Computed values

[PBE] Ti3CN2 [P-3m1]: atomic volume = 9.8 Å³/atom
[r²SCAN] actinium [Fm-3m]: atomic volume = 46.2 Å³/atom
[RPBE] 3C-aluminium nitride: atomic volume = 10.9 Å³/atom; vs expt.: AlN (P63mc): volume = 10.43 Å³/atom (diffraction)
[r²SCAN] Sn4SeSO6 [R3m]: atomic volume = 16.8 Å³/atom